Calculated properties

| Formula | Symmetry | Case | Method | Computed band gap [eV] | experimental value |
|---|---|---|---|---|---|
| ScInN₂ | R3̄m | - | HSE03 | 2.83 | - |
| BiSbSTe₂ | R3m | - | HSE06@PBE | 0.18 | - |
| Hg₇SeSTe₅ | Cm | biaxially strained by +1.5% in the (001) plane | optB88-vdW | 0.00 | - |
| Sn2ZrTiO6 | Fm-3m | - | WC | 1.72 | - |
| SnGeS2 | P21/m | - | GW (G0W0 from PBEsol) | 1.04 | - |
| GaPO4 | I-4 | - | GW (G0W0 from LDA) | 7.95 | GaPO4 (P3121): band gap = 7.1 eV |
| Cd₂TeSe | P4̄m2 | biaxially strained by -3.6% in the (110) plane | HSE06@PBE | 1.09 | - |
| SnSe | - | sheet, +1.5% biaxial strain in its plane | HSE06@PBE | 1.29 | - |